crystal; space group; functional; remark; result; expt.
HfVInC; P3̄m1; DFT-PBEsol; -; "C33 251.9 GPa; C44 97.85 GPa; Poisson's ratio (Hill) 0.224; longitudinal acoustic velocity (polycrystalline average) 5.309 km/s; aggregate shear-wave velocity VS 3.167 km/s; Debye temperature (elastic) 421.4 K"; -
Cs₂SrSn₂Se₂S₂; C2/m; DFT (LDA); -; mean atomic volume 30.9 Å³ per atom; -
YTaO4; C2/m; SOGGA11; doubtful: it includes the strain energy of another functional's geometry; formation energy -2.98 eV per atom; YTaO4 (M' monoclinic, P2/c): formation enthalpy = -2067 kJ/mol (powder, 298 K, oxide melt solution calorimetry with literature oxide enthalpies)
RbReCl6; R-3; MS-B86bl; -; "D(E) averaged from about 0.2 eV below to about 0.2 eV above EF 0.605 states/eV per atom; spin polarisation of the electronic states near the Fermi level 100 %; max. atomic spin moment ms 1.634 Bohr magnetons"; -